Task: estimate the r2SCAN meta-GGA result for Al2CuIr2MnTi2 in P-4m2, no. 115.
Answer: plasma frequency 3.20 eV, rms Fermi velocity 4.38 ×10⁵ m/s, resistivity times mean free path 22.2 ×10⁻¹⁶ Ω m², lowest plasma frequency 3.14 eV, highest plasma frequency 3.24 eV and resistivity times mean free path along best axis 21.1 ×10⁻¹⁶ Ω m²

Q: What does r2SCAN meta-GGA give for YMg2Ga6 in P6/mmm?
A: The field gradient Vzz (Y) is -1.33 ×10²¹ V/m², the field gradient's asymmetry (Y) is 0.00, the field gradient Vzz (Mg) is -0.15 ×10²¹ V/m², the field gradient's asymmetry (Mg) is 0.00, the quadrupole coupling size (Mg) is 0.736 MHz and the highest NQR line (Mg) is 0.221 MHz.

Q: What does r2SCAN meta-GGA give for CsIOF4 in Pnma, no. 62?
A: The volume is 20.5 Å³/atom.
Measurements on CsIOF4 (Pnma) find a volume of 20.71 Å³/atom (diffraction).

Q: What does r2SCAN meta-GGA give for AuPd2Ni in R-3m, no. 166?
A: The mean Bader charge (Ni) is 0.37 e, the mean Bader charge (Pd) is -0.14 e and the mean Bader charge (Au) is -0.08 e.